| Formula | Symmetry | System | Theory | Remark | Result | measured |
|---|---|---|---|---|---|---|
| monoclinic wolframite-type CuWO$_{4}$ | - | biaxially strained by +1% in the (010) plane | r²SCAN | not the ground state; without LO-TO splitting | top zone-centre optical mode 912 cm⁻¹ | unstrained CuWO4 (P-1): highest zone-centre phonon 905.9 cm⁻¹ (single crystal, Raman scattering) |
| Ba$_{2}$MgAu | #156 | - | MACE-MPA-0 (machine-learned potential) | - | atomic volume 44.1 Å3/atom | - |
| Sr2CaSbCl3 | P4/mmm | - | PBEsol+D3 | - | C33 96.93 GPa; C44 12.43 GPa; maximum zone-centre phonon frequency ω$_{max}$ of the modelled cell 246.3 cm⁻¹; isotropic Poisson ratio (VRH) 0.247; longitudinal wave velocity of the polycrystalline aggregate 4.252 km/s; transverse elastic wave velocity in the polycrystal 2.465 km/s | - |
| CuPS$_{3}$ | #136 | - | PBEsol | without LO-TO splitting | top zone-centre optical mode 563 cm⁻¹ | - |
| BaSiN$_{2}$ | #122 | - | HISS | - | computed E$_{g}$ (direct) 4.181 eV | BaSiN2 (Cmce): optical gap 4.1 eV (roughly, at an unstated temperature) |
| NiAlSb | #216 | - | SG4 | - | D(E) averaged from about 0.2 eV below to about 0.2 eV above E$_{F}$ 0.289 states/eV per atom; mean Fermi speed 6.822 10⁵ m/s; Hill-averaged shear modulus G$_{H}$ 48.02 GPa; VRH Young's modulus 126.6 GPa; C11 177.4 GPa; C12 85.74 GPa | - |
| Cu$_{2}$SbPS$_{8}$ | #5 | - | r²SCAN+D3(BJ) | - | atomic volume 24.6 Å3/atom | - |
| ZrMn$_{2}$O$_{6}$ | #162 | external pressure of 7.5 GPa | PBEsol | not the ground state | max. atomic spin moment m$_{s}$ 2.466 μB | - |
| AuGe | #194 | - | AM05 | - | atomic volume 19.3 Å3/atom | - |
| CsRbK$_{4}$Te$_{2}$H$_{2}$ | #139 | under uniaxial strain of -4.5% in the [110] direction | AM05 | - | E$_{strain}$ 6.308 meV atom⁻¹; applied uniaxial stress (σ > 0 for tension) -1.399 GPa | - |
| Al$_{5}$P$_{4}$Sb | #160 | biaxially strained by +1% in the (0001) plane | PBEsol | - | D(E) averaged from about 0.2 eV below to about 0.2 eV above E$_{F}$ 0.044 states/eV per atom; E$_{strain}$ 1.998 meV atom⁻¹; average in-plane normal stress (+ tensile, − compressive) 1.511 GPa | - |
| BaAl$_{2}$Se$_{4}$ | #87 | lattice parameters set to BaFe$_{2}$Se$_{4}$ values | MACE-MPA-0 (machine-learned potential) | - | lowest Γ-point phonon frequency excluding acoustic modes (imaginary reported as negative) 51.82 cm⁻¹ | - |
| CsRbNa$_{2}$TiTe$_{4}$ | #3 | - | r²SCAN | - | enthalpy of formation -1.13 eV per atom | - |
| Hf$_{2}$Ru$_{6}$C | #225 | - | r²SCAN | - | electrical resistivity at 300 K 19.2 μΩ-cm | - |
| In$_{4}$Ga$_{2}$Sb$_{5}$As | #156 | - | PBEsol | - | lowest Γ-point phonon frequency excluding acoustic modes (imaginary reported as negative) 23.79 cm⁻¹; directionally averaged lattice thermal conductivity κ$_{L}$ at 300 K 8.103 W/mK; lattice thermal conductivity perpendicular to the c axis at 300 K 8.924 W/mK; direction-averaged lattice contribution to the thermal conductivity at 300 K with every element isotopically pure 8.142 W/mK | - |
| Ga$_{2}$AsSb | #156 | under uniaxial strain of -1.2% in the [11$\bar{2}$0] direction | HSE06 | - | atomic volume 25.6 Å3/atom | - |